Calculations on the (11-20) surface of LaNbSi3 in P63/mmc (12.4 Å film) with HSE yield an electron work function of 4.33 eV.

With GGA-PBEsol, we obtain for the (11-20) face of rhombohedral Ge5Si4C in R3m, no. 160 (d_slab = 5.7 Å) (remark: doubtful) an electron work function of 4.53 eV.

With LDA, we obtain for the (11-20) face of rhombohedral Ba2PtAl2 in R-3m, no. 166 (d_slab = 4.3 Å) an electron work function of 1.78 eV.

Calculations on cubic TiRh3 in Pm-3m, no. 221 with LDA yield a density of electronic states g(E) within roughly 0.4 eV on either side of the Fermi level of 0.902 states/eV per atom.

With GGA-PBEsol, we obtain for Ga substituting for In (Ga_In) in Cu3Au-type Ni3In (on 1 of 8 sublattice sites) a cell parameter a of 3.665 Å, a mean distance between the dopant and its 12 nearest neighbours of 2.527 Å and a change in average atomic volume of -1.452 %.

Calculations on the (110) face of tetragonal Ni3InAl2 in P4/mmm, no. 123 (d_slab = 6.2 Å) with r²SCAN yield a mean NN distance of 2.460 Å, a z_max − z_min of the slab's atomic positions of 4.681 Å and a shortest interatomic contact of 2.347 Å.

With HSE, we obtain for the (100) face of orthorhombic BeHgZnS3 in Imm2, no. 44 (d_slab = 7.4 Å) an IP of 6.04 eV.

Calculations on triclinic Ta2Au in P-1, no. 2 with r²SCAN yield a volume per atom of 17.8 Å³ per atom.

With GGA-PBEsol, we obtain for HoFe3B2 in P6/mmm a cell parameter a of 4.991 Å, a lattice parameter c of 2.965 Å, a density of 9.191 g/cm^3, a mean NN distance of 2.203 Å and an avg. distance from B to its 6 NNs of 2.067 Å.

Calculations on the (101) surface of BaMg3La2 in P4/mmm (11.4 Å film) with BLYP yield a density of electronic states g(E) within roughly 0.2 eV on either side of the Fermi level of 1.267 states/eV per atom.

Calculations on the (100) face of monoclinic AgSbSe3 in C2/m, no. 12 (d_slab = 13.6 Å) with MS1 yield a density of electronic states g(E) within roughly 0.2 eV on either side of the Fermi level of 0.510 states/eV per atom.

With MACE-MPA-0 (machine-learned potential), we obtain for trigonal MgCuAs in P3m1, no. 156 a stiffness matrix element C11 of 120.2 GPa, a stiffness matrix element C12 of 61.38 GPa, a stiffness matrix element C13 of 32.04 GPa, a stiffness matrix element C33 of 89.63 GPa and a stiffness matrix element C44 of -11.55 GPa.

With LDA, we obtain for a neutral Mg-on-Si antisite (Mg_Si) (site 1 of 2) in orthorhombic MgSiO3 in Imm2, no. 44 (30-site supercell, all Δμ = 0 relative to the elemental phases) (remark: doubtful: it includes the strain energy of another functional's geometry) a formation enthalpy of 5.33 eV.

Calculations on the (10-11) face of rhombohedral W7Cr6 in R-3m, no. 166 (d_slab = 8.2 Å) with GGA-PBEsol yield a specific surface energy of 3.63 J m⁻².

With r2SCAN+rVV10, we obtain for the (001) face of orthorhombic Mn3P in Cmcm, no. 63 (d_slab = 3.4 Å) (remark: not the ground state) a calculated bandgap of 0.00 eV. Experimentally, bulk Mn3P (I-4) has a band gap of 0 eV (a metal, no gap).

Calculations on tetragonal MgGa8 in I4/mmm, no. 139 with HISS yield a density of electronic states g(E) within roughly 0.4 eV on either side of the Fermi level of 0.335 states/eV per atom.